According to LAK, WGeC2 (R3m) (on the lattice of WSiC2) has an electronic density of states near the Fermi level (within about 0.2 eV) of 0.314 states/eV per atom and an average v_F of 4.390 10⁵ m/s. According to PBEsol, trigonal Au3CsSe2 (#164) (remark: without LO-TO splitting) has a maximum zone-center phonon frequency (no LO-TO splitting) of 247 1/cm. According to GLLB-SC, trigonal ordered In0.5Al0.5P (#156) (+0.8% equibiaxial strain in (0001)) has a theoretical E_g (direct) of 2.714 eV. In experiments on In0.5Al0.5P (zincblende random alloy, F-43m), the smallest direct gap is 2.6 eV (film, low-temperature optical absorption). At the r²SCAN level, 4H-Ag (P63/mmc) (-4.5% biaxial strain in the (0001) plane, other dimensions held) shows a basal-plane ρλ of 7.894 10⁻¹⁶ Ω m², a ρ_0λ along c of 8.730 10⁻¹⁶ Ω m² and a mean in-plane stress σ_∥ (positive = tensile) of -15.68 GPa.